DFT results

With LDA, we obtain for a 2D form of Sb2SeTe2 (bilayer, 0° twist, Se atop Sb) (remark: doubtful) an electron affinity of 4.36 eV.
With LDA, we obtain for Ga2Al2AsP2Sb (Pm) (remark: doubtful: the gap is so narrow that the bands may be inverted) a hole mass (harmonic mean over directions) of 0.175 m_e.
Calculations on RuPtNi2Ge4 (Pm) with GGA-PBEsol yield a density of states within about 0.4 eV of the Fermi level of 0.351 states/eV per atom.
With HSE06@PBE, we obtain for a 2D form of MoSe2 (molybdenum diselenide) (bilayer, one layer rotated by 180°, Se directly above Se) an ionization potential of 5.44 eV.
With GGA-PBEsol, we obtain for Ti2HfSiS8 (Pmmm) (1 + 1 superlattice) a density of states within about 0.4 eV of the Fermi level of 0.193 states/eV per atom.
Calculations on Cs2Se (cesium selenide) (Fm-3m) with GGA-PBEsol yield a density of 4.002 g/cm³, a mean distance to the nearest neighbour of 3.595 Å, a lattice constant a of 8.302 Å and a mean distance from Cs to its 4 nearest neighbours of 3.595 Å. Experiment gives Cs2Se (phase not stated) a density of 4.39 g/cm³ (pycnometric).
With MACE-MPA-0 (machine-learned potential), we obtain for Fe2CoNiB4 (Pm) (superlattice with a 2 + 2 repeat) an energy of formation of -0.33 eV per atom.
Calculations on Li6O2BrCl (P4/mmm) (1 + 1 superlattice) with r²SCAN (remark: doubtful) yield a mean electron mass of 0.43 electron masses.
With r2SCAN+rVV10, we obtain for a sheet of PbHgTe2 an ionization potential of 5.44 eV.
With HSE06@PBE, we obtain for a sheet of InGaTe2 (two layers, turned 180°, Te over Te) a computed band gap of 1.67 eV.
With GGA-PBEsol, we obtain for CdHgO2 (P4/nmm) (4 + 4 superlattice) a volume of 13.5 Å³ per atom. In the lab, CdHgO2 (C2/m) shows a volume of 15.04 Å³/atom (diffraction).
Calculations on a 2D form of PtSe2 (platinum diselenide) (bilayer, 0° twist, Se over deeper-lying Se) with LDA yield an ionization potential of 4.94 eV.